At the DFT-HSE06 level, La6As2SbBi3 (space group C2/m) (at 3 GPa) shows a DOS near EF (about ±0.4 eV) of 0.115 states/eV per atom. At the optB86b-vdW level, Ba₂Sr₂Mg₄Si₃Ge (space group #107) shows a DOS near EF (about ±0.4 eV) of 0.155 states/eV per atom. According to DFT (LDA), SnGe8Pb3 (space group Pmm2) (at 1 GPa) has a DOS near EF (about ±0.4 eV) of 0.170 states/eV per atom. At the rSCAN level, V₃Ta₂NbC₆ (space group #164) shows a DOS near EF (about ±0.4 eV) of 0.418 states/eV per atom. At the PBEsol+SOC level, Co₃RuAl₂ (space group #99) shows a DOS near EF (about ±0.4 eV) of 0.961 states/eV per atom, a maximum local spin moment of 1.386 Bohr magnetons and a maximum absolute site-resolved orbital moment m_orb of 0.043 Bohr magnetons. At the r2SCAN+SOC level, ZnPd₂Si₂ (space group #12) shows a DOS near EF (about ±0.4 eV) of 0.286 states/eV per atom. At the DFT (LDA) level, CuHgAl₄ (space group #123) shows a DOS near EF (about ±0.4 eV) of 0.302 states/eV per atom. According to DFT-PBEsol, Ir₂PdPtO₈ (space group #71) has a DOS near EF (about ±0.4 eV) of 0.613 states/eV per atom and a maximum phonon frequency at Γ (simulation cell) of 753.5 cm-1. According to rVV10, Hf₃SnSe₈ (space group #164) has a DOS near EF (about ±0.4 eV) of 0.264 states/eV per atom and a formation energy referenced to the P3̄m1 phases of SnSe₂ and HfSe₂ of 37.61 meV/atom. At the DFT (LDA) level, Ga₅B₃Sb₈ (space group #160) shows a DOS near EF (about ±0.4 eV) of 0.055 states/eV per atom. At the TM level, Zr4FeCo (space group I422) shows a DOS near EF (about ±0.4 eV) of 1.071 states/eV per atom. According to PBEsol+SOC, BaMn₂Ge₂ (space group #139) has a DOS near EF (about ±0.4 eV) of 0.653 states/eV per atom, a maximum local spin moment of 2.280 Bohr magnetons and a maximum absolute site-resolved orbital moment m_orb of 0.028 Bohr magnetons. As measured, it has an ordered moment of 3.6 μB (for Mn, 2 K, neutron diffraction). At the LDA (VWN) level, Ti₃AlN₂ MAX phase (lattice parameters set to Ti₃GaN₂ values) shows a DOS near EF (about ±0.4 eV) of 0.455 states/eV per atom. According to DFT-HSE06, Nb₄Ta₄SiGe₃ (space group #38) (remark: doubtful) has a DOS near EF (about ±0.4 eV) of 0.410 states/eV per atom. According to DFT-HSE06, Rh10SnPb (space group C2/m) (+1% uniaxial strain along [100]) has a DOS near EF (about ±0.4 eV) of 0.787 states/eV per atom, an energy relative to the unstrained structure of 0.862 meV/atom and an axial stress under uniaxial loading (tensile positive) of 1.971 GPa. According to DFT-r2SCAN, CaF2-type PtAl₂ (remark: doubtful) has a DOS near EF (about ±0.4 eV) of 0.328 states/eV per atom.